Simulation summary

PBE0@PBE predicts that Bi2Al4O9 [Pbam] has a computed bandgap energy of 4.7 eV.

PET-MAD-S 1.6 (machine-learned potential) gives Na2Li3F5 [I4/mmm] a single-crystal elastic constant C44 of 21.07 GPa.

RPBE gives CsCl-type CoSi a net magnetic moment μ of 0.3 μB per atom.

TPSS predicts that rhombohedral GeTa3C3Sn [R3m] has a N(E) within ~0.2 eV of EF of 0.507 states/eV per atom.

rev-vdW-DF2 gives an ultrathin sheet of WSe2 a computed bandgap energy of 1.6 eV.

MACE-MPA-0 (machine-learned potential) gives rhombohedral Bi2FeAlO6 [R3] a volume per atom of 12 Å^3/atom.

r²SCAN+rVV10 gives NiPS3 [C2/m] a computed bandgap energy of 1.3 eV. In the lab, it shows an optical gap of 1.8 eV (roughly, the onset of absorption above weak d–d peaks, between 10 and 400 K, by spectroscopic ellipsometry, on a single crystal).

DFT (PBE) predicts that InAlSb2 [R3m] (-1% uniaxial strain along [0001]) has a total energy per atom referenced to zero strain of 0.830 meV per atom and a tension-positive uniaxial stress of -0.748 GPa.

DFT (PBEsol) predicts that orthorhombic Zr3TiS8 [Pmm2] has a density of 3.473 g/cc, a mean distance to the closest neighbouring atom of 2.423 angstrom, an a of 3.575 angstrom, a unit cell dimension b of 9.964 angstrom, a lattice constant c of 7.759 angstrom and a mean distance between the S site and its first-shell neighbors of 2.734 angstrom.

DFT (r2SCAN) gives trigonal Fe3Co2Pt [P-3m1] (remark: doubtful: it includes the strain energy of another functional's geometry) an enthalpy of formation of -0.2 eV atom⁻¹.

DFT (PBE) gives tetragonal BaCuGaP2 [I-4m2] (uniaxial strain ∥ [100]: +0.5%) a computed bandgap energy of 0.0 eV.

DFT (PBEsol) predicts that pyrite-type ZnSe2 has a harmonic average of the effective mass of holes over crystal directions of 0.345 m_e.

DFT (PBE) gives antiperovskite Cu3PdN (remark: without LO-TO splitting) a highest-frequency Γ mode without LO–TO splitting of 574 cm⁻¹.

HSE06@PBE gives rutile SnO2 (-1% isotropic strain within the (001) plane) a computed Eg (direct) of 2.446 eV. Experiment gives SnO2 (P42/mnm) a band gap of 3.5 eV (n-type electrode).

DFT (LDA) predicts that layered Li2MnO3 (uniaxial strain ∥ [010]: +1.6%) has an a of 4.816 angstrom, a unit cell dimension b of 8.489 angstrom, a lattice constant c of 4.889 angstrom, a density of 4.114 g/cc, a mean distance to the closest neighbouring atom of 1.918 angstrom and a shortest O–X distance (X in the first shell) of 1.875 angstrom. In experiments on Li2MnO3 (C2/m), a = 4.937, b = 8.532, c = 5.03 Å (diffraction, on the paper's own axes). In experiments on unstrained Li2MnO3 (monoclinic, C2/m), the density is 3.9 g/cm³.

hybrid DFT (HSE06) gives rhombohedral Sb2Se2Te [R3m] (-2% isotropic strain within the (0001) plane) a computed Eg (direct) of 0.390 eV.